hybrid DFT (HSE06) predicts that orthorhombic Sc2 Se2 Te1 in Immm has a calculated band gap of 1.45 eV.
hybrid DFT (HSE06) predicts that KMgBi in P4/nmm (at 2 GPa) has a calculated smallest direct gap of 1.237 eV. In experiments on KMgBi (P4/nmm) at ambient pressure, the band gap is 0.02 eV (single crystal, 5.2 K, scanning tunnelling spectroscopy).
DFT (LDA) gives monoclinic ordered PbSi0.5Ge1.5 in Cm a lowest optical phonon at the zone centre (negative if imaginary) of 44.39 cm⁻¹.
DFT-PBEsol gives monoclinic As1 Bi1 Mg4 N6 in Cm (cell parameters taken from Mg4BiSbN6) (remark: doubtful) a static dielectric constant of 11.6.